hybrid DFT (HSE06) run on MnCo3F12 (P-1, No. 2) finished: theoretical VBM–CBM gap = 3.25 eV
r2SCAN+rVV10 run on (C2H8N)2(Br2)Br2 (Pmna, No. 53) finished: theoretical VBM–CBM gap = 2.44 eV
DFT (PBE) run on VLiRb2S4 (Fddd, No. 70) finished: mass density = 2.53 g/cm³, energy relative to competing phases = -29 meV per atom, cohesive energy (E_coh) = 3.81 eV per atom
DFT (r2SCAN) run on AgTeAt (P41, No. 76) finished: theoretical Eg^dir = 1.03 eV
DFT (r2SCAN) run on BeRu2Ti (Fm-3m, No. 225) finished: cell volume per atom = 12.7 Å^3/atom
r2SCAN+rVV10 run on ScNaS2 (R-3m, No. 166) finished: energy to release solid elemental sulfur = 3.80 eV per S atom, weight loss as sulfur in the first decomposition step = 12.1 %
hybrid DFT (HSE06) run on double perovskite TaYBa2O6 (Fm-3m, No. 225) finished: theoretical VBM–CBM gap = 4.98 eV; vs experiment: band gap = 4.6 eV (powder, diffuse reflectance)
r2SCAN+rVV10 run on IrNaSe2 (R-3m, No. 166) finished: magnetization M = 0.00 Bohr magnetons per atom